ordered Mg<sub>0.25</sub>Hg<sub>0.75</sub>S<sub>0.5</sub>Te<sub>0.5</sub> [P3m1] | PBEsol (remark: doubtful: it includes the strain energy of another functional's geometry) | E<sub>form</sub>: -0.43 eV per atom
CoCdZn2O4 [Pm] | PBE (remark: doubtful) | mean density of states in a window of roughly ±0.2 eV centred on E<sub>F</sub>: 0.171 states/eV per atom | DOS spin polarization near E<sub>F</sub>: -84.15 %
Ga<sub>2</sub>AlN<sub>3</sub> [P3m1], (11-20) in-plane biaxial strain of +2%, no out-of-plane cell relaxation | PBEsol (remark: doubtful) | energy relative to the unstrained structure: 12.11 meV per atom
BaSrZrHfO6 [Pmmm] | rVV10+U | calculated smallest valence-to-conduction band gap at the same k-point: 3.487 eV
TaTiCSi [R3m] | LDA | atomic volume: 13.0 Å³/atom
TiGeSi [F222] | PET-OMat-S (machine-learned potential) | atomic volume: 15.2 Å³/atom
rutile vanadium dioxide [P4<sub>2</sub>/mnm], +2% uniaxial strain parallel to [100] | PET-OMat-S (machine-learned potential) | atomic volume: 10.4 Å³/atom; vs lab value: unstrained VO2 (P42/mnm): volume 9.77 Å³/atom (diffraction)
ordered In<sub>0.25</sub>Ga<sub>0.75</sub>Se<sub>0.5</sub>S<sub>0.5</sub> [P3m1] | PBE+D3(BJ) | lowest zone-center optical phonon frequency (negative if imaginary): 22.12 cm-1
SrPbZr<sub>2</sub>O<sub>6</sub> [Pmm2], (010) in-plane biaxial strain of +1.6%, no out-of-plane cell relaxation | HSE06 | calculated energy band gap: 4.67 eV
argutite (germanium dioxide), relaxed from the Pnnm structure | LDA | atomic volume: 9.2 Å³/atom; vs lab value: volume 9.26 Å³/atom (diffraction)
HfTa<sub>2</sub>Si<sub>6</sub> [C222], (010)-plane biaxial strain: +0.8% | PET-OMat-S (machine-learned potential) | energy relative to the unstrained structure: 2.331 meV per atom | half-trace of the in-plane stress tensor (compression negative): 3.035 GPa
ordered Ga<sub>0.5</sub>Al<sub>0.5</sub>As<sub>0.5</sub>Sb<sub>0.5</sub> [P3m1], (0001)-plane biaxial strain: -1% | PBE | lowest zone-center optical phonon frequency (negative if imaginary): 47.75 cm-1
HfNbC<sub>2</sub> [P4/mmm] | PBE (remark: without LO-TO splitting) | highest phonon wavenumber at q = 0 (without LO–TO splitting): 619 cm-1
ZrTiSeS<sub>3</sub>O<sub>2</sub>, freestanding sheet, ε<sub>biax</sub> = +2% in plane | HSE06 (remark: doubtful) | electron affinity χ: 4.23 eV
InAl<sub>2</sub>AsSb<sub>2</sub> [P3m1] | PBE (remark: doubtful) | G<sub>H</sub>: 23.55 GPa | aggregate Young's modulus Y (VRH): 60.80 GPa | second-order elastic constant C<sub>11</sub>: 79.56 GPa | second-order elastic constant C<sub>12</sub>: 37.74 GPa | second-order elastic constant C<sub>13</sub>: 25.95 GPa | second-order elastic constant C<sub>33</sub>: 98.18 GPa
NbSnTe4, sheet | PBE | E<sub>form</sub>: -0.23 eV per atom
Fe<sub>3</sub>Co<sub>3</sub>Ni<sub>4</sub> [P4mm], -1% uniaxial strain parallel to [001] | SevenNet-0 (machine-learned potential) | energy relative to the unstrained structure: 0.388 meV per atom | uniaxial normal stress (compression negative): -1.068 GPa
LaYCuS4 [I4mm], at 20 GPa | PBEsol | mean density of states in a window of roughly ±0.2 eV centred on E<sub>F</sub>: 0.185 states/eV per atom
ordered MoSe<sub>0.25</sub>Te<sub>1.75</sub> [Pm], (001)-plane biaxial strain: +1.5% | HSE06@PBE | calculated smallest valence-to-conduction band gap at the same k-point: 1.256 eV
Sc<sub>3</sub>Ta<sub>2</sub>N<sub>3</sub>O<sub>4</sub> [I-4m2] | MACE-MPA-0 (machine-learned potential) (remark: without LO-TO splitting) | highest phonon wavenumber at q = 0 (without LO–TO splitting): 824 cm-1
SnSi<sub>2</sub> [Fm-3m] | PBEsol | E<sub>form</sub>: 0.69 eV per atom
AlN [Fm-3m], +1.6% biaxial strain in the (111) plane, other dimensions held | PBE+D2 | lowest zone-center optical phonon frequency (negative if imaginary): 418.3 cm-1
ordered In<sub>0.5</sub>Al<sub>0.25</sub>Ga<sub>0.25</sub>Sb [Pm] | PBE | atomic volume: 33.2 Å³/atom
K<sub>2</sub>TaBiO<sub>6</sub> [P4/mmm] | PBEsol | E<sub>form</sub>: -1.95 eV per atom
CoNiB [Fmmm] | PBEsol | magnetization M: 0.18 Bohr magnetons per atom
MnSbSe<sub>2</sub>I [C2/m], spin-polarized, FM | PBE | magnetization M: 1.00 Bohr magnetons per atom
MnCoP [Pnma], -1.5% biaxial strain in the (100) plane | PBEsol | magnetization M: 0.96 Bohr magnetons per atom; vs lab value: unstrained MnCoP (Pnma): net moment 1.01 μB/atom (from the magnetisation)
PbSi3Ge4 [Cm] | PET-MAD-S 1.6 (machine-learned potential) | bulk modulus K: 66 GPa
FeCoNiSi<sub>6</sub> [Imm2] | r²SCAN | mean density of states in a window of roughly ±0.2 eV centred on E<sub>F</sub>: 0.371 states/eV per atom
SrSc<sub>2</sub>HfO<sub>6</sub> [Imm2], under 16 GPa pressure | PBEsol | electron band mass: 1.29 m_0
ordered Mg<sub>0.25</sub>Cd<sub>0.5</sub>Zn<sub>0.25</sub>Te [Cm] | PET-OMat-S (machine-learned potential) (remark: without LO-TO splitting) | highest phonon wavenumber at q = 0 (without LO–TO splitting): 243 cm-1
Hf<sub>2</sub>CoCuSn<sub>2</sub> [P3m1] | LAK | atomic volume: 18.9 Å³/atom